First-principles data

cobalt triarsenide (CoAs3) (Im-3, #204) was studied in a learned potential, on a structure that the potential relaxed and DFT didn't, where its mean atomic volume of the structure optimised with a machine-learned potential and not with DFT equals 17.08 Å³ per atom, its MLIP formation energy (MLIP-relaxed structure, no DFT relaxation) equals -0.349 eV per atom and its machine-learned force field energy above the hull of competing phases (MLFF-optimised geometry, not optimised by DFT) equals -66 meV/atom. In the lab, it shows a volume of 17.20 Å³/atom (diffraction).